HSE06 predicts that CsZn2AuSe3 [P2221] has a calculated smallest direct band-gap energy Eg,dir of 3.15 eV.

r2SCAN predicts that TlYSn₂S₄ [R3m] has a calculated smallest direct band-gap energy Eg,dir of 1.18 eV.

In the lab, Cs2PbSnI6 (alloy, Pnma) shows a band gap of 1.35 eV (film, optical absorption onset). HSE06 predicts that Cs₂PbSnI₆ [Fm-3m] has a calculated smallest direct band-gap energy Eg,dir of 1.11 eV.

HSE06 predicts that BaHfF₆ [P-31c] has a calculated smallest direct band-gap energy Eg,dir of 8.94 eV, a density ρ of 3.74 g/cm^3 and an energy above the convex hull of competing phases of 9 meV atom⁻¹.

r2SCAN+U predicts that CoMnFe2O6 [R3] has a calculated smallest direct band-gap energy Eg,dir of 1.67 eV.

r2SCAN predicts that Tl2TeCl4 [I4/mmm] has a calculated smallest direct band-gap energy Eg,dir of 2.09 eV.

r2SCAN+rVV10 gives Ba₃GeSe [R3c] a calculated smallest direct band-gap energy Eg,dir of 0.35 eV.

HSE06 predicts that ZnNi₂F₆ [P4₂/mnm] has a calculated smallest direct band-gap energy Eg,dir of 5.99 eV.

HSE06 gives Na2LuYO4 [C2/c] a calculated smallest direct band-gap energy Eg,dir of 5.73 eV, a density ρ of 5.86 g/cm^3 and an energy above the convex hull of competing phases of -1 meV atom⁻¹.

r2SCAN+rVV10 gives Ti5Sn2S12 [P2/m] (no spin) a calculated smallest direct band-gap energy Eg,dir of 0.39 eV.

HSE06 gives TlAuCl₂ [C2/m] a calculated smallest direct band-gap energy Eg,dir of 3.81 eV.

r2SCAN gives La₄Cu₃MoO₁₂ [Pmmn] a calculated smallest direct band-gap energy Eg,dir of 0.95 eV.